Computed values

Calculations on Hf1 Mo1 N2 (#187) with DFT-r2SCAN yield a unit-cell parameter a of 2.947 Å, a lattice parameter c of 5.798 Å, a mass density of 11.52 g cm⁻³, an average distance from each atom to its closest neighbor of 2.202 Å, a shortest Hf nearest-neighbour distance of 2.307 Å and a longest Hf–X distance (X = first-shell neighbor) of 2.307 Å.
Calculations on CaCl2 (Fm-3m) with DFT-PBEsol (remark: doubtful) yield an electron effective mass of 0.77 m_0.
In experiments on MnO2 (P42/mnm), the volume is 9.25 Å³/atom (diffraction). Calculations on beta-manganese dioxide (#136) with DFT-PBEsol yield a cell volume per atom of 9.0 Å^3/atom.
Measurements on V2O5 (Pmmn) at ambient pressure find a density of 3.352 g/cm³ (295.8 K). With DFT-r2SCAN, we obtain for vanadium(V) oxide (V2O5) (#139) (at a pressure of 2 GPa) a unit-cell parameter a of 4.934 Å, a lattice parameter c of 8.643 Å, a mass density of 2.871 g cm⁻³, an average distance from each atom to its closest neighbor of 1.771 Å and an average V-site bond length (5 nearest neighbors) of 1.783 Å.
Calculations on Mg2Zn4S5Se (P3m1) with DFT-PBE yield a cell volume per atom of 21.7 Å^3/atom.
With revPBE, we obtain for ordered Ta0.5Nb0.5Si2 (#3) (remark: doubtful: it includes the strain energy of another functional's geometry) a ΔE_f of -0.49 eV/atom.
With DFT-PBE, we obtain for Ga2AlP3 (Cmc21) (Cmc21 order with 33% unlike pairs) a computed min. direct gap of 1.485 eV.
With HSE03, we obtain for Al1 Ga2 N3 (#156) (P3m1 ordered phase, 17% dissimilar pairs) (remark: doubtful: it includes the strain energy of another functional's geometry) a total energy with respect to the P3m1 configuration with 33% unlike-atom pairs of -0.664 meV/atom.
In experiments on Ru (P63/mmc), the C44 is 189.1 GPa, the Poisson's ratio is 0.25 (hcp, 298 K, annealed), the longitudinal speed of sound is 6.75 km/s (single crystal), the transverse speed of sound is 3740 m/s, or 3.74 km/s (hcp) and the Debye temperature is 600 K (hexagonal). With PET-OMat-S (machine-learned potential), we obtain for hexagonal close-packed ruthenium metal an elastic stiffness c44 of 155.5 GPa, a Hill-averaged Poisson ratio of 0.250, an aggregate compressional wave velocity V_P of 6.598 km s⁻¹, a polycrystalline transverse sound velocity of 3.810 km s⁻¹ and an elastic Debye temperature θ_D of 525.4 K.
Calculations on cuprous selenide (Cu2Se) (#224) with PBE+U yield an electron effective mass of 0.27 m_0.
Calculations on Al1 S2 Sc1 Se1 (#10) with DFT-PBEsol yield a lowest optical phonon frequency at Γ (imaginary shown as negative) of 66.09 cm-1.
With r2SCAN+rVV10, we obtain for Pt1 Se4 Zr1 (#10) (at a pressure of 8 GPa) (remark: doubtful) a density of states within about 0.2 eV of the Fermi energy of 0.078 states/eV per atom.
Calculations on Au4 Ga1 Pb1 (#146) (at a pressure of 6 GPa) with DFT-PBEsol yield a cell volume per atom of 18.4 Å^3/atom.
With DFT-PBE, we obtain for As1 Br1 Mg2 (#160) an elastic stiffness c33 of 17.82 GPa, an elastic stiffness c44 of 6.58 GPa, a Hill-averaged Poisson ratio of 0.306, an aggregate compressional wave velocity V_P of 3.441 km s⁻¹, a polycrystalline transverse sound velocity of 1.818 km s⁻¹ and an elastic Debye temperature θ_D of 194.9 K.
With r2SCAN+rVV10, we obtain for Co1 Pd3 Se2 Te2 (#156) ((0001)-plane biaxial strain: +1.2%) (remark: doubtful) a density of states within about 0.2 eV of the Fermi energy of 0.686 states/eV per atom.
Calculations on a free-standing 2D crystal of Bi1 Sb1 Se2 Te1 with PBE+D3 yield an ionization potential of 5.55 eV.
With PET-OMat-S (machine-learned potential), we obtain for Hg1 Pb1 S1 Se1 (#25) a cell volume per atom of 28.5 Å^3/atom.
With PET-OMat-S+D3(BJ) (machine-learned potential), we obtain for Zn2STe (P3m1) an elastic stiffness c44 of 17.30 GPa, a Hill-averaged Poisson ratio of 0.332, an aggregate compressional wave velocity V_P of 4.194 km s⁻¹, a polycrystalline transverse sound velocity of 2.103 km s⁻¹ and an elastic Debye temperature θ_D of 244.4 K.
Calculations on C1 Ge1 Mg1 Se1 (#160) with DFT-PBEsol yield a cell volume per atom of 19.4 Å^3/atom.
With DFT-PBEsol, we obtain for nickel chromate (NiCrO4) (#63) (uniaxial strain ε = -1% along [100]) a largest local magnetic moment (spin contribution) of 1.389 μB, an E(ε) − E(0) of 0.636 meV/atom and an axial stress under uniaxial loading (tensile positive) of -1.801 GPa.
With SevenNet-0 (machine-learned potential), we obtain for KAlTe2 (P3m1) a G_Hill of 4.10 GPa, a Hill-averaged Young's modulus of 11.44 GPa, an elastic stiffness c11 of 27.00 GPa, an elastic stiffness c12 of 13.92 GPa, an elastic stiffness c13 of 10.29 GPa and an elastic stiffness c33 of 43.24 GPa.
Calculations on C1 Hf1 N2 Ti2 (#44) with DFT-r2SCAN yield a density of states within about 0.2 eV of the Fermi energy of 0.349 states/eV per atom.
Calculations on Ca1 Hf2 O6 Sr1 (#225) (at the lattice parameters of SrCaTi2O6) with DFT-PBEsol yield an average distance from each atom to its closest neighbor of 2.091 Å and an average Hf-site bond length (6 nearest neighbors) of 1.931 Å.
With DFT-r2SCAN, we obtain for Ga2 Li1 Pd1 (#123) (P4/mmm ordered phase, 67% dissimilar pairs) a density of states within about 0.4 eV of the Fermi energy of 0.317 states/eV per atom and a total-energy difference E − E(ordered Fm-3m) of 83.20 meV/atom.
With DFT-PBEsol, we obtain for aluminium tantalate (AlTaO4) (#36) (under +6.75% shear between [001] and [010]) an electron effective mass of 2.09 m_0.
With DFT-PBEsol, we obtain for Pt2NCl (P-4m2) (-1.6% biaxial strain in the (001) plane) a unit-cell parameter a of 2.989 Å, a lattice parameter c of 6.617 Å, a mass density of 12.35 g cm⁻³, an average distance from each atom to its closest neighbor of 2.119 Å, a shortest N nearest-neighbour distance of 1.999 Å and a longest N–X distance (X = first-shell neighbor) of 1.999 Å.
With DFT-PBEsol, we obtain for ordered Ga0.5Al0.5P (#115) a unit-cell parameter a of 3.859 Å, a lattice parameter c of 5.453 Å, a mass density of 3.244 g cm⁻³ and an average distance from each atom to its closest neighbor of 2.362 Å.
Calculations on Br1 N1 Na1 Ti1 (#160) (+2% biaxial strain parallel to (11-20), zero out-of-plane strain) with DFT-PBEsol yield a net spin moment of 0.24 μB per atom.
When unstrained CuSbS2 (Pnma) is measured, the volume is 20.70 Å³/atom (diffraction). Calculations on copper antimony disulfide (CuSbS2) (#62) (uniaxial strain ε = +0.5% along [001]) with RPBE yield a cell volume per atom of 22.3 Å^3/atom.
Calculations on monoclinic molybdenum ditelluride ((001)-plane biaxial strain: +3%) with PBE+D3(BJ) yield a longest Te–X distance (X = first-shell neighbor) of 2.847 Å and an ε_⊥ (normal to the (001) plane) of -2.587 %.
With DFT-PBEsol, we obtain for Al2 Bi3 In2 P1 (#25) (under +0.75% shear between [001] and [100]) an E(ε) − E(0) of 0.149 meV/atom and a stress in shear of 0.202 GPa.
Calculations on Mg2AuIn (Pmm2) (+1% biaxial strain in the (010) plane) with WC yield a density of states within about 0.2 eV of the Fermi energy of 0.328 states/eV per atom and an average v_F of 10.14 10⁵ m/s.